First-principles data

Crystal	Symmetry	Functional	Mean atomic volume [Å^3/atom]	measured
Pd2ZrSn	Fm-3m	PBE+D3	18	-
Fe2BP3O12	P63/m, No. 176	BLYP	12	volume = 11.49 Å³/atom (293 K, diffraction)
diopside (CaMgSi2O6)	C2/c	PBEsol, at 300 K with vibrations, on the crystal relaxed again in that	11	volume = 10.98 Å³/atom (diffraction)
B2 TlCl	-	SCAN	28	volume = 29.68 Å³/atom (diffraction)
B32 LiIn	-	PBE0	20	volume = 19.53 Å³/atom (diffraction)
NdB6	Pm-3m, No. 221	PBE	10	volume = 10.05 Å³/atom (diffraction)
monoclinic Li2ZrO3	C2/c, No. 15	r2SCAN	10	-
orthorhombic CuGeO3	-	r²SCAN+D3	12	volume = 11.98 Å³/atom (diffraction)